Calculated properties

Within r2SCAN+rVV10, buckhornite (Pb2BiAuS3Te2) is found to have a lattice parameter a of 4.083 Å, a b-axis lattice constant of 12.38 Å and a c lattice constant of 9.440 Å. When it is measured, a = 4.1, b = 12.372, c = 9.344 Å (293 K, diffraction, on the paper's own axes).

Mn substituting for In in rock-salt InAs (space group Fm-3m) (1 in 16) was studied in DFT-PBEsol (remark: doubtful), where its cell spin magnetic moment equals 2.443 Bohr magnetons.

Within r2SCAN+D3(BJ), the (100) surface of Zr2RuGe2 (space group P4/mbm) (16.1 Å film) is found to have a density of states within about 0.2 eV of the Fermi energy of 0.514 states/eV per atom.

Within DFT-HSE06, InCdTiCl6 (space group No. 149) is found to have a theoretical highest occupied to lowest unoccupied eigenvalue gap of 2.550 eV and a largest atomic spin magnetic moment of 0.884 Bohr magnetons.

Within SevenNet-0 (machine-learned potential), BaSrSnO4 (space group No. 63) is found to have a highest Gamma-point phonon wavenumber of the calculated cell of 703.6 cm⁻¹ and an enthalpy of mixing ΔH_mix from the I4/mmm end members Ba2SnO4 and Sr2SnO4 of 15.37 meV atom⁻¹.

Hf8Sn (101) (space group No. 139) (7.8 Å film) was studied in DFT-PBEsol, where its vacuum work function equals 3.63 eV.

Within SCAN, K2TlBr3 (010) (space group No. 71) (16.3 Å film) is found to have a VBM depth below vacuum of 5.88 eV.

Neutral V_{Cd} (next to 4 S) in Cd6S4SeTe (space group No. 146) (24-atom cell) was studied in DFT-r2SCAN, where its avg. 1NN radial relaxation around the defect (+ outward, − inward) equals 0.031 Å and its largest atomic shift in the host crystal equals 0.112 Å.

Within DFT-r2SCAN, TiVCrMn (110) (space group No. 216) (4.1 Å film) is found to have a vacuum work function of 4.42 eV.

Ce4B3C5 (space group No. 25) was studied in SevenNet-0 (machine-learned potential), where its Θ_D (elastic) equals 400.5 K.

A neutral Ga-on-In antisite in In2GaBSb4 (space group Pmm2) (32-atom cell) was studied in DFT-r2SCAN, where its avg. 1NN radial relaxation around the defect (+ outward, − inward) equals -0.125 Å and its largest atomic shift in the host crystal equals 0.145 Å.

Ba3FeNb2O9 (space group No. 164) was studied in DFT-r2SCAN (remark: doubtful), where its density of states within about 0.4 eV of the Fermi energy equals 0.131 states/eV per atom.

Neutral O_{i} in Zn6SSe5 (space group No. 25) (24-atom cell) was studied in RS-DDH, where its theoretical maximum gap around the Fermi energy equals 2.468 eV and its theoretical highest occupied to lowest unoccupied eigenvalue gap equals 2.468 eV.

Within MACE-MPA-0 (machine-learned potential), YSc4Pd5 (101) (space group No. 123) (6.5 Å film) is found to have a surface energy σ of 1.34 J m⁻².

Cd_{In} (next to 4 As) in In5As3S3 (space group No. 6) (1 in 15) was studied in DFT-PBEsol (remark: doubtful), where its cell spin magnetic moment equals 0.325 Bohr magnetons and its largest atomic spin magnetic moment equals 0.064 Bohr magnetons.

Ta3Mo (100) (space group No. 51) (6.9 Å film) was studied in DFT-r2SCAN, where its density of states within about 0.2 eV of the Fermi energy equals 1.098 states/eV per atom.

Within r2SCAN+D3(BJ)-ATM, the (001) surface of Ti6CN2 (space group P42/mnm) (13.7 Å film) is found to have a density of states within about 0.2 eV of the Fermi energy of 0.679 states/eV per atom.

Within DFT-HSE06, Cs3AgF4 (100) (space group No. 71) (6.0 Å film) is found to have a theoretical VBM–CBM gap of 2.64 eV.

Within MACE-MPA-0 (machine-learned potential), MgAuAg3 (110) (space group No. 63) (7.9 Å film) is found to have a surface energy σ of 0.91 J m⁻².

Within MS1, Ga2AlB2P5 (010) (space group No. 8) (7.1 Å film) is found to have an electron affinity χ of 4.34 eV.

Within DFT-PBEsol, Sr4Ca3Au2 (space group C2/m) is found to have a cell volume per atom of 37.8 Å^3/atom.

Within DFT-r2SCAN, the (100) surface of CaZn2AlSi (space group I-4m2) (10.0 Å film) is found to have a surface energy σ of 0.97 J m⁻².

Within DFT-r2SCAN, MgLa2N2 (101) (space group No. 139) (10.8 Å film) is found to have a mean nearest-neighbour (NN) spacing of 2.294 Å, a film thickness measured between the outermost atomic centers of 9.556 Å and a shortest interatomic distance of 2.198 Å.

Within DFT-r2SCAN, neutral V_{Fe} (site 1 of 3) in Fe7B3 (space group No. 186) (40-atom cell) is found to have an avg. 1NN radial relaxation around the defect (+ outward, − inward) of -0.106 Å and a largest atomic shift in the host crystal of 0.106 Å.

Ba2UMnS5O (space group No. 107) was studied in SOGGA (remark: doubtful: the gap is so narrow that the bands may be inverted), where its directional harmonic mean hole mass ⟨1/m_h*⟩⁻¹ equals 1.832 m_e.

Within DFT (LDA), a neutral Se interstitial in Zn6SSe2Te3 (space group Pm) (24-atom cell, from the pure elements) (remark: doubtful: it includes the strain energy of another functional's geometry) is found to have a defect formation enthalpy ΔH_f of 1.49 eV.

Within DFT-PBEsol, ordered CaMg5Al0.5Ga1.5 (space group No. 5) is found to have a density of states within about 0.4 eV of the Fermi energy of 0.388 states/eV per atom.

A sheet of ZrW2O8 was studied in DFT-r2SCAN, where its electron affinity χ equals 5.20 eV.

HfGe (110) (space group No. 63) (10.4 Å film) was studied in MS-PBEl, where its density of states within about 0.2 eV of the Fermi energy equals 0.541 states/eV per atom.

Within DFT-PBEsol, Nb_{Hf} (site 2 of 4) in Hf4N3 (space group No. 160) (1 in 16) is found to have a density of states within about 0.4 eV of the Fermi energy of 0.430 states/eV per atom.

Within MS1, GeGa2Te4 (space group No. 82) is found to have a cell volume per atom of 34.1 Å^3/atom.

Pt2SnBi (space group No. 59) was studied in DFT-PBEsol (remark: without LO-TO splitting), where its highest-frequency Γ mode without LO–TO splitting equals 194 cm⁻¹.